Benchmark for NiAs-type ZrTe

Lattice constant c. Calculations give 7.859 Å with DFT-PBEsol, 7.926 Å with DFT-PBE and 7.874 Å with DFT-r2SCAN. Experiment gives 6.647 Å (NiAs type) and 6.693 Å (diffraction).

Volume. Calculations give 23.26 Å³/atom with PET-OMAD-S (machine-learned potential), 23.52 Å³/atom with DFT-HSE06, 24.05 Å³/atom with PET-OMat-S (machine-learned potential), 23.83 Å³/atom with r²SCAN+rVV10, 23.73 Å³/atom with optB86b-vdW, 24.01 Å³/atom with MACE-MPA-0 (machine-learned potential), 24.1 Å³/atom with DFT-PBE, 24.27 Å³/atom with BEEF-vdW, 24.12 Å³/atom with DFT-r2SCAN, 23.41 Å³/atom with revTPSS, 23.87 Å³/atom with vdW-DF-cx, 24.18 Å³/atom with SevenNet-l3i5 (machine-learned potential), 23.15 Å³/atom with DFT-PBEsol and 22.82 Å³/atom with DFT (LDA). Experiment gives 22.75 Å³/atom (diffraction) and 22.49 Å³/atom (diffraction).

Lattice constant a. Calculations give 3.747 Å with DFT-PBE, 3.763 Å with DFT-r2SCAN and 3.69 Å with DFT-PBEsol. Measurements give 3.953 Å (NiAs type), 3.962 Å (diffraction) and 3.95 Å (NiAs type).